## ordered In0.25Sc0.25Al0.5N in P3m1, 6 GPa
DFT (PBE) results
remark: without LO-TO splitting
maximum zone-center phonon frequency (no LO-TO splitting): 767 cm^-1

## GdLuO3 in P3m1
DFT (PBE) results
remark: without LO-TO splitting
maximum zone-center phonon frequency (no LO-TO splitting): 497 cm^-1

## InAs, (001) biaxial strain, ε = -2.4%
DFT (PBE) results
remark: without LO-TO splitting
maximum zone-center phonon frequency (no LO-TO splitting): 206 cm^-1
experiment: unstrained InAs (F-43m): highest zone-centre phonon = 214.8 cm⁻¹

## galena (PbS), (001) biaxial strain, ε = +2.25%
MS2 results
remark: without LO-TO splitting
maximum zone-center phonon frequency (no LO-TO splitting): 62 cm^-1
experiment: unstrained PbS (Fm-3m): highest zone-centre phonon = 65.04 cm⁻¹ (300 K, zone-centre TO phonon)

## Y2CoAg in P4/mmm
PET-OMat-S (machine-learned potential) results
remark: without LO-TO splitting
maximum zone-center phonon frequency (no LO-TO splitting): 174 cm^-1

## Ca2BiNbO6 in I4/m
MACE-MPA-0 (machine-learned potential) results
remark: without LO-TO splitting
maximum zone-center phonon frequency (no LO-TO splitting): 753 cm^-1

## GdYTe2 in P-6m2
SevenNet-l3i5 (machine-learned potential) results
remark: without LO-TO splitting
maximum zone-center phonon frequency (no LO-TO splitting): 149 cm^-1

## WOSe in P-6m2
rev-vdW-DF2 results
remark: without LO-TO splitting
maximum zone-center phonon frequency (no LO-TO splitting): 670 cm^-1

## ZnGeN2 in R3m
PBE+D3(BJ) results
remark: without LO-TO splitting
maximum zone-center phonon frequency (no LO-TO splitting): 739 cm^-1
experiment: ZnGeN2 (Pna21): highest zone-centre phonon = 785.9 cm⁻¹ (single crystal, polarized micro-Raman)

## GaHO2, 2D form
DFT (PBE) results
remark: without LO-TO splitting
maximum zone-center phonon frequency (no LO-TO splitting): 2001 cm^-1

## alpha-TiPd, uniaxial strain ε = +4.5% along [010]
DFT (PBE) results
remark: without LO-TO splitting
maximum zone-center phonon frequency (no LO-TO splitting): 220 cm^-1

## TaSnS2 in P63/mmc
r2SCAN meta-GGA results
remark: without LO-TO splitting
maximum zone-center phonon frequency (no LO-TO splitting): 389 cm^-1

## GaP in Fmm2
optB88-vdW results
remark: without LO-TO splitting
maximum zone-center phonon frequency (no LO-TO splitting): 416 cm^-1
experiment: GaP (F-43m): highest zone-centre phonon = 366 cm⁻¹ (300 K, infrared reflectivity)

## ScCu2 in I4/mmm, (001) biaxial strain, ε = -0.8%
PET-MAD-S 1.6 (machine-learned potential) results
remark: without LO-TO splitting
maximum zone-center phonon frequency (no LO-TO splitting): 253 cm^-1

## Ga3PNSb in Cm
MACE-MPA-0 (machine-learned potential) results
remark: without LO-TO splitting
maximum zone-center phonon frequency (no LO-TO splitting): 401 cm^-1

## MgTaNbO6 in P42nm
DFT (PBEsol) results
remark: without LO-TO splitting
maximum zone-center phonon frequency (no LO-TO splitting): 865 cm^-1